Formula  Space group  Case  Functional  Volume [Å³/atom]  measured
Sc6S2OSe6  #44  -2.4% (001) biaxial strain  HSE06  32  -
SrPt2PbGe  #129  -  r2SCAN  22  -
Ca2Ag2Bi2Se3S3  #6  -  r2SCAN  26  -
Hg4Zn2S3Te3  #156  P = 6 GPa  PBEsol  25  -
MoZrW2C4  #10  -  r2SCAN+SOC  11  -
TaIr  #63  -  r2SCAN  16  TaIr (Pmma): volume 15.47 Å³/atom (diffraction)
Ge4SSeTe2  #115  -  LDA  24  -
Sn3SSe2Te3  P3m1  -  r2SCAN+rVV10  29  -
Ba3Ag3AlCd2Ge6  #22  -  r2SCAN  24  -
Ba3Bi4O9  #155  -  MACE-MPA-0 (machine-learned potential)  21  -
Cd3Zn2Se4Te  #44  -  LDA  26  -
PdZrF6  #148  P = 3 GPa  r2SCAN  13  -
TiSiGe  #13  -3% (010) biaxial strain  PBEsol  14  -
WPtSe4  C2/m  -  r2SCAN+rVV10  22  -
Pb4Sn2Se5Te  #156  P = 8 GPa  PBEsol  25  -
Ge2Sn3C3  #6  +0.75% axial strain in the [100] direction  r2SCAN  18  -
Ag3BiSe4  #7  -  r2SCAN  28  -
TaPt6Sn  #123  -  TM  16  -
Y2NiZn  #11  -  r2SCAN  22  -
Cs2MgSi  #63  -  PBEsol  40  -
Ti2ZrS2Se4  P3m1  -  r2SCAN+D3(BJ)  23  -
BaMnSi  #198  -  PBE  26  -
Sc2Ir3In2  #160  -  HSE06  18  -
Hf3SnC4  #6  -  r2SCAN  14  -